Simulation summary

| Formula | Symmetry | System | Functional | Remark | Result | lab value |
|---|---|---|---|---|---|---|
| Ba2CdSeO6 | Fm-3m | - | PBEsol | - | bulk modulus 128 GPa | - |
| SrCoPdO6 | P312 | - | PBEsol | - | V/N 12.9 Å^3/atom | - |
| VNiO4 | Imma | (001) in-plane biaxial strain of +2.4% | CHGNet 0.3.0 (machine-learned potential) | - | V/N 10.6 Å^3/atom | - |
| ZrNb6C2N5 | Imm2 | - | r2SCAN+SOC | doubtful: it includes the strain energy of another functional's geometry | formation energy per atom -1.11 eV/atom | - |
| SnSTe | F-43m | - | PBEsol | - | density of states within about 0.4 eV of the Fermi energy 0.353 states/eV per atom; Voigt–Reuss–Hill shear modulus 7.68 GPa; VRH Young's modulus 21.46 GPa; C11 46.97 GPa; C12 29.12 GPa; C44 6.94 GPa | - |
| PbZnH6 | R-3m | - | PET-OMat-S (machine-learned potential) | - | formation energy per atom 0.56 eV/atom | - |
| trirutile-type Ta2MgO6 | - | (001) in-plane biaxial strain of -4.5% | HSE06 | - | V/N 10.7 Å^3/atom | unstrained Ta2MgO6 (P42/mnm): volume 11.38 Å³/atom (diffraction) |
| IrPtBaSi2 | I-4m2 | - | MACE-MPA-0 (machine-learned potential) | doubtful: it relaxed to a cell whose proportions differ from the given one's by over 8% | C44 44.56 GPa; ν (Hill average) 0.267; aggregate compressional wave velocity VP 3.512 km s⁻¹; polycrystalline transverse sound velocity 1.979 km s⁻¹; θD from the mean sound velocity 236.1 K | - |
| CoLiSe2 | R-3m | - | PBEsol+DMFT | - | calculated band gap 0.31 eV | - |
| ReOF4 | C2/c | - | HSE06 | - | maximum site-projected spin moment 0.458 Bohr magnetons | - |
| RuCuAl4 | P4/mmm | +1.5% biaxial strain in the (001) plane | PBEsol | - | density of states within about 0.2 eV of the Fermi energy 0.445 states/eV per atom; average in-plane stress (tensile positive) 2.434 GPa | - |
| Ga2Y3SiGe | Cm | - | LDA | - | density of states within about 0.2 eV of the Fermi energy 0.554 states/eV per atom | - |
| alpha-Al4SiC4 | - | - | SevenNet-l3i5 (machine-learned potential) | - | Voigt–Reuss–Hill shear modulus 96.26 GPa; VRH Young's modulus 242.1 GPa; C11 308.1 GPa; C12 128.9 GPa; C13 72.90 GPa; C33 333.2 GPa | - |
| Ni3Co | P-6m2 | - | HSE06 | doubtful: the average over energy may be far from the value at the Fermi level itself, and can even change the other way | density of states within about 0.2 eV of the Fermi energy 0.464 states/eV per atom | - |
| Al2Co3Cu | P4/mmm | - | PBEsol | - | orbital magnetic moment μL of the most magnetic species 0.018 Bohr magnetons; ν (Hill average) 0.270; aggregate compressional wave velocity VP 6.762 km s⁻¹; polycrystalline transverse sound velocity 3.798 km s⁻¹; θD from the mean sound velocity 563.8 K | - |
| BiGaIn6 | P4/mmm | - | r²SCAN | - | V/N 26.3 Å^3/atom | - |
| LiNaRb4B2P4 | Cm | - | DD-RSH-CAM | - | calculated Eg (direct) 3.164 eV; median of the optical transition energies 5.947 eV | - |
| AgWHf | P4/nmm | - | PBEsol | - | C33 215.3 GPa; C44 87.29 GPa; ν (Hill average) 0.314; aggregate compressional wave velocity VP 4.319 km s⁻¹; polycrystalline transverse sound velocity 2.248 km s⁻¹; θD from the mean sound velocity 288.5 K | - |
| W3CrC2N2 | P3m1 | - | PBEsol | - | bulk modulus 391 GPa | - |
| In2Ni3Te2 | C2/m | (100) in-plane biaxial strain of +1.5% | HSE06 | - | density of states within about 0.2 eV of the Fermi energy 0.318 states/eV per atom | - |
| ordered Ge1.5Si1.5C2 | Imm2 | [010], [100] shear strain component = +0.75% | PBEsol | - | optical reflectance for 589 nm light 18.95 %; index of refraction at 589 nm 2.404; extinction coefficient at 589 nm 0.526; index of refraction at 193 nm 2.385; extinction coefficient at 193 nm 2.800 | - |
| Ag3PS4 | Pmn2_1 | [001], [010] shear strain component = +2.25% | r²SCAN | - | calculated Eg (direct) 1.568 eV | unstrained Ag3PS4 (Pmn21): band gap 2.43 eV (powder, diffuse reflectance) |
| PdHF6 | C2/m | -1.5% biaxial strain in the (001) plane | optB88-vdW | - | calculated band gap 0.00 eV | - |
| SnGe4Si7 | P3m1 | +3% biaxial strain in the (0001) plane, other dimensions held | r²SCAN | doubtful: the gap is so narrow that the bands may be crossed or inverted | calculated band gap 0.07 eV | - |
| TiAlLaO5 | C2/c | (001) in-plane biaxial strain of -1.5% | r²SCAN | - | orientationally averaged effective hole mass (harmonic average) 3.173 m₀; strain energy 5.176 meV per atom; average in-plane stress (tensile positive) -4.211 GPa | - |
| NbHfSr2O6 | P4/mmm | - | MACE-MPA-0 (machine-learned potential) | - | V/N 13.9 Å^3/atom | - |
| PdSnF6 | R-3m | on the lattice of PdPbF6 | PBEsol | - | C11 24.30 GPa; C12 71.84 GPa; C13 48.14 GPa; C33 132.8 GPa; C44 19.17 GPa | - |
| Ni4CoSr | P-6m2 | - | PET-OMat-S (machine-learned potential) | - | formation energy per atom 0.05 eV/atom | - |
| AlGa4CuTe8 | P-42m | uniaxial strain ∥ [001]: -1.5% | Hartree-Fock | - | calculated Eg (direct) 6.257 eV | - |
| C5FeO5 | C2/c | (100) in-plane biaxial strain of +1.2% | r2SCAN+D3(BJ) | - | strain energy 0.276 meV per atom; average in-plane stress (tensile positive) 0.229 GPa | - |
| GaAl2Cu3Se6 | C2 | - | rVV10 | doubtful: the cells may differ in a second way, such as a distortion that only some of them made, so their differences needn't come from the stated change | orientationally averaged effective hole mass (harmonic average) 0.425 m₀ | - |
| Ga4Al3SbAs6 | R3m | - | HSE06 | - | calculated band gap 0.75 eV | - |